Computed values

Ti5Si2.25Ga0.75 (P63/mcm), random alloy / DFT-r2SCAN / E_mix -2.3 meV/atom / solid-solution interaction parameter W -0.033 eV per shared site / net magnetic spin moment μ_spin 0.00 μB/atom / mass density 4.72 g/cm3 / deviation from Vegard's law, (V − V_Vegard)/V_Vegard 0.0 %
příbramite (copper antimony diselenide), Te incorporated on the Sb sublattice / r²SCAN+rVV10 with HSE06 band edges / PL band width W(300 K) for hole capture by the 0 state 0.31 eV
Cu2MgTiS4 (I-42m), Ti-on-Mg antisite / r²SCAN with HSE06 band edges / zero-phonon transition energy for electron capture by the q = +2 defect 1.21 eV / reorganisation energy λ for electron capture by a centre of charge +2 0.11 eV / avg. phonon energy (e⁻ capture at q = +2) 42 meV / lower bound on the HR factor for electron capture at charge +2 2.7 / classical NMP barrier (e⁻ capture, initial charge state +2) 2.69 eV / photoluminescence peak energy for radiative recombination of a conduction-band electron with the defect in charge state +2 1.10 eV
Pd2OCl2 (I41/amd), (001) surface, ending in half a plane of Pd over Cl / DFT-r2SCAN / energy of occupied surface states above the valence band maximum 0.30 eV / depth of empty surface states below the conduction band minimum 0.38 eV / mean of the two principal surface stresses (tension positive) -0.3 N/m
CdIn4As4S (R3m), Li incorporated on the Cd sublattice / r²SCAN+rVV10 with HSE06 band edges / acceptor level (0/-1) above Ev 0.04 eV / acceptor level (0/-1) below Ec 0.44 eV
SrRuO4 (I41/a), (101) surface, ending in Sr over O, from the bulk band edges / DFT-HSE06 / CBM depth below vacuum 3.1 eV
Ba2CaWN4 (Fddd), Ca_i diffusion, ion charge: 2, path: the easiest / HSE06 on a learned potential's paths / E_mig 0.76 eV
Hf4Al11Si(001) surface (Pmmm), terminated by 2 Al, with Al beneath and, on the other side, HfAl-terminated, with 2 Al beneath / DFT-r2SCAN / mean E_surf 1.79 J m⁻² / average of the principal surface stresses (mean of both faces, tension positive) 0.3 N/m
Cu2InAlTe4(110) surface (I-4), Te-terminated, with CuAl beneath and, on the other side, CuInTe2-terminated, with Te beneath / r²SCAN+rVV10 / mean E_surf 0.50 J m⁻² / average of the principal surface stresses (mean of both faces, tension positive) 0.4 N/m
BaCoF4 (Cc) / r²SCAN+U / cell volume per atom 15 Å3/atom [lab value: BaCoF4 (Cmc21): volume = 15.11 Å³/atom (296 K, diffraction)]
C15 GdFe2 (Fd-3m), (100) surface, ending in half a plane of Fe over Gd / DFT-r2SCAN / out-of-plane displacement of outer iron atoms (positive away from the slab centre) -0.24 Å
MoAl5(01-12) surface (R-3c), terminated by a half-occupied layer of Al, with Al and Al beneath / DFT-r2SCAN / WF 4.2 eV